Calculated properties

formula, symmetry, case, experiment, method, remark, result
SnNiCuPd, "F-43m, #216", -, -, DFT-PBEsol, -, volume per atom 14.2 A^3/atom
CdMgSSe, "P3m1, #156", +1.2% biaxial strain in the (10-10) plane, -, DFT-PBE, -, lattice constant c 6.950 Å; ρ_calc 3.857 g cm⁻³; avg. NN distance r_NN 2.561 Å; shortest bond length from Cd to its first coordination sphere 2.584 Å; longest Cd bond length in the first coordination shell 2.650 Å; perpendicular strain ε_⊥ along the (10-10) normal -1.202 %
BiKTe2, "R-3m, #166", -, -, WC, -, calculated lowest direct band-gap energy E_dir 1.177 eV
beta-tridymite SiO2, P63/mmc, -, "SiO2 (cristobalite): formation enthalpy -909.5 kJ/mol (298 K, marked uncertain)", rVV10, -, formation energy from the elements -2.85 eV/atom
Hf4S2Se3Te3, "P3m1, #156", -2% uniaxial strain along [1-100], -, PBE+D3(BJ), -, average lateral strain 0.380 %
Nb2S5, "Pbam, #55", -, -, PET-MAD-S 1.6 (machine-learned potential), -, shear modulus (VRH average) 9.95 GPa; Young's modulus (Voigt–Reuss–Hill average) 24.60 GPa; energy difference ΔE with respect to the Cmmm phase -22.05 meV per atom
FeTiSr2O6, "Fm-3m, #225", +3% uniaxial strain along [110], -, DFT-PBEsol, doubtful, net spin moment 0.20 μB per atom
Mo4WTa3N4, "P4mm, #99", -1.5% biaxial strain in the (001) plane, -, DFT-PBEsol, -, density of states N(E) averaged over approximately E_F ± 0.4 eV 0.305 states/eV per atom; ⟨σ_∥⟩ (tension positive) -10.00 GPa
InGaO3, R32, -, -, DFT-r2SCAN, doubtful, hole eff. mass (directional harmonic avg.) 2.443 m0
Bi2Mo3Zr3, "R32, #155", -, -, revPBE, doubtful, density of states N(E) averaged over approximately E_F ± 0.2 eV 0.623 states/eV per atom
AlGaIn3Sb5, "Cm, #8", +1% uniaxial strain along [100], -, DFT-PBE, -, unit cell dimension a 15.33 Å; b lattice parameter 4.565 Å; lattice constant c 11.21 Å; ρ_calc 5.126 g cm⁻³; avg. NN distance r_NN 2.755 Å; shortest bond length from Ga to its first coordination sphere 2.712 Å
IrCo2Al, P4/mmm, -, -, DFT-PBEsol, -, formation energy from the elements -0.22 eV/atom
ZnMgO2, "P3m1, #156", -1.6% uniaxial strain along [0001], Mg0.5Zn0.5O (alloy): band gap 4.5 eV (film), DFT-PBE, -, calculated E_gap 1.74 eV
AlB2N3, "C2/m, #12", at 2 GPa, -, HSE06@PBE, -, calculated E_gap 4.25 eV
Ga2PSb, "R3m, #160", on the lattice of Ga2AsSb, -, DFT-PBE, -, lowest zone-center optical phonon frequency (negative if imaginary) 60.47 1/cm
NiCoFe2, "I-4m2, #119", +1.2% uniaxial strain along [110], -, DFT-PBEsol, -, unit cell dimension a 3.489 Å; lattice constant c 7.140 Å; ρ_calc 8.762 g cm⁻³; avg. NN distance r_NN 2.454 Å; shortest bond length from Co to its first coordination sphere 2.454 Å; longest Co bond length in the first coordination shell 2.496 Å
CSi2O6, "C2, #5", -, -, PBE+D3(BJ), doubtful: it includes the strain energy of another functional's geometry, formation energy from the elements -2.15 eV/atom
ε-SnCu3, "Pmmn, #59", -, -, DFT-PBEsol, -, longest Sn bond length in the first coordination shell 2.752 Å
MoSSe, "P-6m2, #187", -, "MoSSe (P3m1): optical gap 1.78 eV (film, 1 layer, 0 K, photoluminescence of the neutral exciton)", optB88-vdW, -, calculated E_gap 0.53 eV
Ga3AlAsSb3, P3m1, +1% biaxial strain in the (10-10) plane, -, DFT-PBEsol, -, density of states N(E) averaged over approximately E_F ± 0.2 eV 0.035 states/eV per atom
MoTaN, "P3m1, #156", -, MoTaN (P4/nmm): volume 12.34 Å³/atom (diffraction), revPBE, -, volume per atom 13.1 A^3/atom
GeSiO4, "Cmmm, #65", -, -, CHGNet 0.3.0 (machine-learned potential), without LO-TO splitting, ω_max(Γ) 816 1/cm
Pb5C3Ge2, "P3m1, #156", at 3 GPa, -, DFT-PBEsol, -, volume per atom 21.6 A^3/atom
Cu3Hf, "P6_3/mmc, #194", -, -, PET-OMat-S (machine-learned potential), -, lowest zone-center optical phonon frequency (negative if imaginary) -52.92 1/cm